Calculated properties

At the phonons at Γ and the response to a field (r2SCAN) level, Cd$_{3}$Se$_{2}$S in No. 9 shows an ε$_{static}$ as supplied to AMSET of 9.8 and an effective polar phonon frequency in energy units of 28 meV.

Experiment gives ThB6 (Pm-3m) a formation enthalpy of -66 kcal/mol (cubic, D2_1 type, 298 K). At the r²SCAN level, thorium hexaboride in No. 221 shows a ΔH$_{f}$ of -0.5 eV per atom.

According to r²SCAN, the (010) surface plane of ZnMg$_{2}$Te$_{3}$ in No. 9 has an ionisation energy of 6.0 eV.

At the r²SCAN level, Hg$_{3}$MgS$_{4}$ in No. 121 shows a B$_{0}$ of 59 GPa.

According to PBEsol, with the gap widened to HSE06's, molybdenite (molybdenum disulphide) in No. 194 has an optical dielectric constant ε$_{∞}$ with the gap opened to match HSE06 of 10.7 and a static dielectric constant with the band gap corrected to the HSE06 value of 10.8.

According to r2SCAN+rVV10, LaCs$_{3}$Sb$_{2}$O$_{6}$ in No. 164 has a crystallographic density D$_{x}$ of 5.30 g/cc, a decomposition energy (negative if stable) of -45 meV/atom and a cohesive energy per atom of 4.62 eV per atom.

According to Boltzmann equation in r2SCAN+rVV10, In$_{3}$CuSb$_{2}$Te$_{2}$ in No. 115 has a relative coherence contribution to the lattice thermal conductivity at 300 K (dispersion-corrected r2SCAN) of 1.07 %, a ratio of largest to smallest principal lattice thermal conductivity at 300 K from the phonon Boltzmann equation at the r²SCAN level of 1.29, a lowest principal lattice thermal conductivity at 300 K from the phonon Boltzmann equation with r2SCAN force constants of 5.83 W/mK, a mean relative phonon linewidth at 300 K (dispersion-corrected r2SCAN) of 1.4 % and a directionally averaged lattice thermal conductivity κ$_{L}$ at 300 K from the r2SCAN phonon BTE of 6.97 W/mK.

At the r2SCAN+rVV10 level, Ag$_{6}$TeO$_{8}$ in No. 2 shows a ΔH$_{f}$ of -0.4 eV per atom.

At the r2SCAN+rVV10 level, the (111) surface plane of PbIn$_{2}$Te in No. 122 shows a surface formation energy of 0.4 J m⁻².

At the an optimally tuned hybrid (PBE-based, with a spin-orbit correction) level, (CH$_{3}$NH$_{3}$)$_{2}$HgCl$_{4}$ in No. 64 shows a calculated energy difference ΔE$_{g}$ between the smallest direct and fundamental band gaps using the optimally tuned (OT) hybrid of 0.00 eV.

At the r2SCAN+rVV10 level, DyLiOSe in No. 129 (remark: 4f moments left out) shows a magnetization M of 0.0 μB/atom.

According to AMSET without the carriers' screening of phonons (r2SCAN's bands fitted to HSE06's, with spin-orbit coupling), W$_{2}$Ba$_{3}$O$_{9}$ in No. 167 has a polar optical phonon (POP) fraction of intrinsic electron scattering at 900 K of 99 %, a best-to-worst-axis S²σ ratio at 900 K from AMSET, at the electron concentration that maximizes the best-axis S²σ of 1.6, a (S²σ)_max along the best-performing axis (n-type, T = 900 K, AMSET) of 0.7 μW/(cm K²), an electrical conductivity at an electron concentration of 10¹⁹ cm⁻³ and 900 K (AMSET) of 0.00 S/cm and a μ$_{e}$ (n = 10¹⁹ cm⁻³, 900 K, AMSET) of 0.0 cm²/(V s).

At the r²SCAN level, Ti$_{2}$In$_{2}$O$_{7}$ in No. 12 (remark: with a line 82% as strong at 157 cm⁻¹) shows a position of the strongest Raman peak between 120 and 400 cm⁻¹ of 306 1/cm.

When BaTe2O6 (Cmcm) is measured, the bulk modulus is 88 GPa (synchrotron X-ray diffraction in a diamond-anvil cell). According to r²SCAN, BaTe$_{2}$O$_{6}$ in No. 63 has a B$_{0}$ of 87 GPa.

At the HSE level, xenotime-type holmium arsenate (remark: 4f levels left out) shows a calculated lowest direct bandgap of 6.13 eV.

At the Boltzmann equation in r2SCAN+rVV10 level, Hg$_{2}$Ge$_{2}$Sb$_{3}$P in No. 5 shows a ratio of coherence conductivity κ$_{c}$ to total lattice thermal conductivity κ$_{L}$ at 300 K (BTE with the r2SCAN functional) of 8.42 % and a mean relative phonon linewidth at 300 K (dispersion-corrected r2SCAN) of 3.7 %.

According to r2SCANh, of the electrons alone, at long wavelengths, ScBiBa$_{2}$O$_{6}$ in No. 225 has a linear birefringence of 0.000 and a refractive index of 2.088.

At the full matrix elements in PBEsol, on HSE06's bands level, Bi$_{2}$SrO$_{6}$ in No. 162 shows a μ$_{n}$ computed using full matrix elements of 76 cm²/(V s).

According to r²SCAN, Sr2La2MgTi3O12 in P1 has a BTE-calculated LTC along the a axis at 300 K using r2SCAN of 2.54 W/mK, a b-axis lattice thermal conductivity at 300 K from the Boltzmann transport equation with r2SCAN of 2.44 W/mK, a lattice thermal conductivity along the c axis at 300 K (BTE, r2SCAN) of 2.17 W/mK, a Λ at κ$_{cum}$/κ$_{L}$ = 0.5 (r2SCAN phonon BTE, 300 K) of 4.9 nm, an isotope-pure κ$_{ph}$ at T = 300 K, averaged over directions (BTE, r2SCAN) of 2.39 W/mK and a four-phonon contribution to the total scattering rate of heat-carrying phonons at 300 K (BTE, r2SCAN) of 13.4 %.

According to Boltzmann equation in r2SCAN, alpha-quartz-type boron phosphate has a ratio of coherence conductivity κ$_{c}$ to total lattice thermal conductivity κ$_{L}$ at 300 K (BTE with the r2SCAN functional) of 3.70 %, a ratio of largest to smallest principal lattice thermal conductivity at 300 K from the phonon Boltzmann equation at the r²SCAN level of 2.18, a lowest principal lattice thermal conductivity at 300 K from the phonon Boltzmann equation with r2SCAN force constants of 9.96 W/mK, a mean relative phonon linewidth at 300 K (BTE, r2SCAN) of 1.08 % and a mean phonon thermal conductivity at 300 K calculated with the r2SCAN functional of 13.86 W/mK.

According to r2SCAN+rVV10, Ba$_{2}$GeAs$_{2}$ in No. 14 has a ΔH$_{f}$ of -1.1 eV per atom.

At the r2SCAN+rVV10 level, Bi$_{3}$InZr$_{5}$ in No. 193 shows a modulus of rigidity of 59 GPa and a Young's modulus of 150 GPa.

At the r²SCAN level, Be$_{3}$Mo in No. 166 shows a magnetization M of 0.0 μB/atom.

At the Boltzmann equation in the hybrid HSE06 level, dicalcium silicate in No. 164 shows a fraction of the lattice thermal conductivity due to wave-like tunneling at 300 K with the HSE06 hybrid functional of 10.02 %, a ratio of maximum to minimum directional lattice thermal conductivity at 300 K from the Boltzmann transport equation with HSE06 of 2.21, a LTC in the most thermally resistive direction at 300 K from the phonon Boltzmann equation at the HSE06 level of 2.79 W/mK, a mean relative phonon linewidth at 300 K (HSE06) of 2.2 % and an orientationally averaged κ$_{ph}$ at T = 300 K from the BTE with HSE06 force constants of 3.91 W/mK.